[SevenNet-0 (machine-learned potential)] monoclinic KAgH2O2 (space group No. 6): volume per atom = 15 A^3/atom
[PET-OMat-S (machine-learned potential)] orthorhombic PrLaAl2Si2 (space group No. 44): lowest q = 0 optical phonon frequency ν_opt (minus sign if imaginary) = 102.6 cm^-1
[SevenNet-0+D3(BJ) (machine-learned potential)] hexagonal ordered GaSe0.5S0.5 (space group No. 187): volume per atom = 23 A^3/atom
[HSE06@PBE] cubic BaZrO3 (space group Pm-3m), +2.4% uniaxial strain along [111], other dimensions held: calculated minimum direct energy gap = 5.159 eV; vs experimental value: unstrained BaZrO3 (cubic perovskite, Pm-3m): smallest direct gap 4.86 eV (UV-visible transmittance)